How well do first-principles methods describe MgCePd (P-62m)?

Lattice constant a: lab: 7.673 Å (diffraction) | calculated: DFT-PBEsol 7.487 Å
Volume: lab: 23.25 Å³/atom (diffraction) | calculated: DFT-PBEsol 21.77 Å³/atom; PET-OMat-S (machine-learned potential) 22.98 Å³/atom; r2SCAN+rVV10 22.93 Å³/atom; DFT (r2SCAN) 23.29 Å³/atom
Lattice constant c: lab: 4.103 Å; 4.104 Å (diffraction) | calculated: DFT-PBEsol 4.037 Å